Computed values

| compound | symmetry | theory | Reuss bulk modulus KR at 300 K (r2SCAN) [GPa] | experimental value |
|---|---|---|---|---|
| Fe5Zr | F-43m | r²SCAN, Reuss's bound at 300 K | 155.2 | - |
| Cr3V3GeSi | Ia-3 | r²SCAN, Reuss's bound at 300 K | 223.9 | - |
| trilithium phosphide | Fm-3m | r²SCAN+rVV10, Reuss's bound at 300 K | 41.1 | Li3P (hexagonal Na3As-type, P63/mmc): bulk modulus = 30 GPa (powder, 300 K, XRD pressure-volume data) |
| Al6MgCa3O13 | R3m | r²SCAN, Reuss's bound at 300 K | 99.9 | - |
| Pd16B3 | C2/c | r²SCAN, Reuss's bound at 300 K | 162.3 | - |
| ordered NiTe0.5S1.5 | P21 | r²SCAN+rVV10, Reuss's bound at 300 K | 76.4 | - |
| Zn3Li | Pnma | r²SCAN, Reuss's bound at 300 K | 57.2 | - |
| BiLiSe2 | R-3m | r²SCAN+rVV10, Reuss's bound at 300 K | 37.9 | - |
| Al2HgSiSb4 | I-42m | r²SCAN, Reuss's bound at 300 K | 52.5 | - |
| 2H delafossite copper(I) aluminate | - | r²SCAN, Reuss's bound at 300 K | 174.0 | CuAlO2 (R-3m): bulk modulus = 200 GPa (high-pressure X-ray diffraction) |
| pyrochlore lanthanum hafnium oxide | - | r²SCAN, Reuss's bound at 300 K | 168.9 | - |
| CoO2 | Pbcn | r²SCAN, Reuss's bound at 300 K | 247.0 | - |
| BiSrRb | Pnma | r²SCAN, Reuss's bound at 300 K | 17.7 | - |
| AlBS3 | P63 | r²SCAN, Reuss's bound at 300 K | 18.2 | - |
| tricopper germanide | I4/mmm | r²SCAN, Reuss's bound at 300 K | 129.6 | - |
| Sr6Mg23Cd | Fm-3m | r²SCAN, Reuss's bound at 300 K | 28.6 | - |